V₂TaMoP₄ (P6̄m2, no. 187) was studied in revPBE, where its D(E) averaged from about 0.4 eV below to about 0.4 eV above E$_{F}$ equals 0.416 states/eV per atom.
Na4SnS4 (P-421c) (-2% uniaxial strain along [110]) was studied in DFT-PBE, where its length of lattice vector a equals 7.872 Å, its lattice parameter c equals 7.030 Å, its ρ$_{calc}$ equals 2.584 g/cm³, its mean nearest-neighbor separation equals 2.599 Å, its min. S–1NN distance equals 2.427 Å and its longest S bond length in the first coordination shell equals 2.428 Å. Experimentally, unstrained Na4SnS4 (P-421c) has a = 7.842 Å (single crystal, 296 K, single-crystal X-ray diffraction). Experimentally, unstrained Na4SnS4 (tetragonal, P-421c) has a density of 2.64 g/cm³ (directly measured).
Cd3Zn3SeTe5 (Cm) was studied in PET-OMat-S (machine-learned potential), where its ΔE$_{f}$ equals -0.47 eV per atom.
CdBiO$_{2}$Cl (P2$_{1}$/m) (+1% [001] uniaxial strain, lateral dimensions fixed) was studied in PBE+D3, where its conduction-band effective mass equals 0.67 m0.